DFT results

In6PAs2Sb3 in Pm by PET-MAD-S 1.6 (machine-learned potential) (remark: without LO-TO splitting) -> highest zone-center phonon 292 cm⁻¹
HfSnO4 in Cmmm, -0.8% isotropic strain within the (100) plane by GGA-PBE -> static dielectric constant 17.3
cubic perovskite PbTiO3 by GGA-PBE -> calculated smallest direct gap 1.646 eV
YScIn2N4 in Pm, +3% biaxial strain parallel to (001), zero out-of-plane strain by LAK -> calculated smallest direct gap 1.680 eV
Sr2TiTaO6 in P4/mmm, uniaxially strained by -1.5% along [100] by PBE+rVV10L -> density of states within about 0.2 eV of the Fermi level 0.218 states/eV per atom
NiPS3 in C2/m, +2% isotropic strain within the (001) plane by PBE+D3(BJ) -> volume 18.2 Å³ per atom
ScNbO4 in Cmmm, on the lattice of GaNbO4 by mBJ -> calculated band gap 3.02 eV; vs experiment: unstrained ScNbO4 (monoclinic wolframite-type, P2/c): band gap 4.8 eV (powder, UV-vis diffuse reflectance)
GeMoO5 in Pmn21 by GGA-PBEsol -> longest distance from Ge to its first shell of neighbours 2.167 Å
Al4HfZrC5 in R3m, -1.2% isotropic strain within the (0001) plane by GGA-PBEsol -> volume 11.6 Å³ per atom
AlTaO4 in Cmmm, +5.4% [100]/[001] shear strain by HSE06@PBE -> calculated band gap 3.73 eV
BaPbCu4O4 in I-4m2 by MACE-MPA-0+D3(BJ) (machine-learned potential) -> volume 15.7 Å³ per atom
wurtzite AlSb, +0.75% isotropic strain within the (0001) plane by LDA (remark: without LO-TO splitting) -> highest zone-center phonon 322 cm⁻¹; vs experiment: unstrained AlSb (F-43m): highest zone-centre phonon 319 cm⁻¹ (infrared reststrahlen reflectivity)
GeSb2Te4 in I-4m2 by rSCAN -> formation energy 0.02 eV per atom; vs experiment: GeSb2Te4 (phase not stated): formation enthalpy -92 kJ/mol, or -0.136 eV/atom
brookite TiO2 in Pbca, +3.6% shear strain between [010] and [001] by r²SCAN -> mean distance to the nearest neighbour 1.887 Å, shortest distance from O to its first shell of neighbours 1.869 Å, longest distance from O to its first shell of neighbours 2.107 Å
ordered P2S1.5Se1.5 in Cm by RPBE+D3 (remark: doubtful: it includes the strain energy of another functional's geometry) -> formation energy -0.01 eV per atom
Sc2AlP3 in P-6m2, at 5 GPa by LDA -> density of states within about 0.2 eV of the Fermi level 0.194 states/eV per atom
YGaN2 in P3m1, +2.4% isotropic strain within the (0001) plane by HSE06 -> calculated band gap 1.68 eV
MoSnSi in P3212 by GGA-PBEsol -> lowest optical phonon at the zone centre (negative if imaginary) 110.5 cm⁻¹
TaNbMo2P4 in Amm2, +1.5% isotropic strain within the (001) plane by r²SCAN -> density of states within about 0.2 eV of the Fermi level 0.474 states/eV per atom, energy relative to the unstrained cell 9.148 meV/atom, mean in-plane stress, positive in tension 6.333 GPa
BaSrHfZrO6 in F-43m by HSE06@PBE -> calculated band gap 5.29 eV
La3Si2 in P4/mbm by r²SCAN+D4 -> density of states within about 0.2 eV of the Fermi level 1.012 states/eV per atom
cubic perovskite CsCdBr3 in Pm-3m by GGA-PBEsol -> Poisson's ratio (Hill average) 0.301, longitudinal speed of sound in a polycrystal 3.119 km/s, transverse speed of sound in a polycrystal 1.663 km/s, elastic Debye temperature 172.3 K
CdZnSnO4 in Pmc21 by r²SCAN+rVV10 (remark: doubtful: it includes the strain energy of another functional's geometry) -> formation energy -1.66 eV per atom
MnO in R-3m, -3% isotropic strain within the (0001) plane by GGA-PBE -> energy relative to the unstrained cell 16.65 meV/atom, mean in-plane stress, positive in tension -8.128 GPa